We ran DFT-PBE on CaCu5-type LaCo5 (space group P6/mmm) and found that its atomic volume is 14.5 Å³ per atom. In experiments on it, the volume is 14.96 Å³/atom (diffraction). We ran PET-OMAD-S (machine-learned potential) on MoGaAs (space group I4mm) (biaxial ε_∥ = +1.6%, (110) plane) and found that its atomic volume is 15.3 Å³ per atom. When zincblende zinc(II) sulfide (biaxial ε_∥ = +1.5%, (110) plane) is calculated with DFT-PBEsol, the atomic volume is 19.6 Å³ per atom. When unstrained ZnS (F-43m) is measured, the volume is 19.84 Å³/atom (diffraction). We ran MACE-MPA-0 (machine-learned potential) on NbWO₅ (space group I4mm) and found that its atomic volume is 19.2 Å³ per atom. We ran DFT-r2SCAN on Mg₁₀TlCd (space group C2) and found that its atomic volume is 22.2 Å³ per atom. When SnGe9 (space group Imm2) (-1% biaxial strain in the (100) plane) is calculated with MACE-MPA-0 (machine-learned potential), the atomic volume is 24.1 Å³ per atom. We ran PET-OMAD-S (machine-learned potential) on HfZr₂Nb₂N₅ (space group R3m) (pressure: 12 GPa) and found that its atomic volume is 10.7 Å³ per atom. We ran CHGNet 0.3.0 (machine-learned potential) on rocksalt niobium(IV) carbide (space group Fm-3m) and found that its atomic volume is 11.4 Å³ per atom. When NbC (Fm-3m) is measured, the volume is 11.16 Å³/atom (diffraction).